DFT results

| Crystal | Symmetry | expt. | Method | Result |
|---|---|---|---|---|
| AlAgGe2O6 | No. 15 | - | r²SCAN | DOS effective mass md* of the conduction band 0.41 m₀; Nc at 300 K 6.7e+18 per cm³; energy difference between the first and second conduction bands 2.31 eV; hole eff. mass 4.6 m₀; valence band DOS mass 4.2 m₀; effective density of states for holes at T = 300 K 2.2e+20 per cm³ |
| Ga2Cu3La | No. 65 | - | r²SCAN | Ga 4s electron count per atom (filled states) 1.2; centre of gravity of the occupied Ga 4s states with respect to the Fermi energy -6.73 eV; Ga 4p electron count per atom (filled states) 2.5; centre of gravity of the occupied Ga 4p states with respect to the Fermi energy -3.19 eV |
| MnCrMoTi | No. 216 | - | r²SCAN | d ln μ/d ln V of the magnetic moment μ 5.39; bulk modulus −V(∂P/∂V) 199 GPa |
| C40H16Br2N8O2 | No. 5 | - | HSE | calculated energy band gap 1.60 eV |
| Zn2Ag3Ca | No. 194 | - | r²SCAN | electric field gradient Vzz at Ca -0.80 ×10²¹ V/m²; ηQ(Ca) 0.00; Ca quadrupolar coupling constant CQ (absolute value) 0.791 MHz; highest Ca NQR frequency 0.169 MHz; electric field gradient Vzz at Zn 4.22 ×10²¹ V/m²; ηQ(Zn) 0.00 |
| Pt4Pd3Fe | No. 139 | - | r²SCAN | d ln μ/d ln V of the magnetic moment μ 0.47; bulk modulus −V(∂P/∂V) 224 GPa |
| Na3Fe(NH3)(CN)5·7H2O | No. 2 | - | r2SCAN+rVV10 | DOS effective mass md* of the conduction band 7.9 m₀; Nc at 300 K 5.6e+20 per cm³; energy difference between the first and second conduction bands 0.12 eV; valence band DOS mass 19 m₀; effective density of states for holes at T = 300 K 2.1e+21 per cm³; energy offset between the first and second valence bands 0.00 eV |
| Bi14Rh3 | No. 70 | band gap = 0 eV (a metal, no gap) | r2SCAN+rVV10 | calculated energy band gap 0.00 eV |
| Zn2AgNaBr6 | No. 15 | - | r2SCAN+rVV10 shifted to the HSE06 gap | n (λ = 589 nm, E at 9° to c) 1.91; refractive index at 589 nm for light polarized along b 1.93; RI at 589 nm (almost normal to the bc plane) 1.94 |
| Rh2NiLa8C | No. 10 | - | r²SCAN | electric field gradient Vzz at C 0.37 ×10²¹ V/m²; ηQ(C) 0.41 |
| In3CoTi4 | No. 123 | - | r²SCAN | formation energy -0.25 eV per atom |
| BiGaSr2As | No. 11 | - | r2SCAN+rVV10 | Bi quadrupolar coupling constant CQ (absolute value) 390 MHz; highest Bi NQR frequency 61.5 MHz; electric field gradient Vzz at As 14.2 ×10²¹ V/m²; ηQ(As) 0.55; As quadrupolar coupling constant CQ (absolute value) 107 MHz; highest As NQR frequency 56.2 MHz |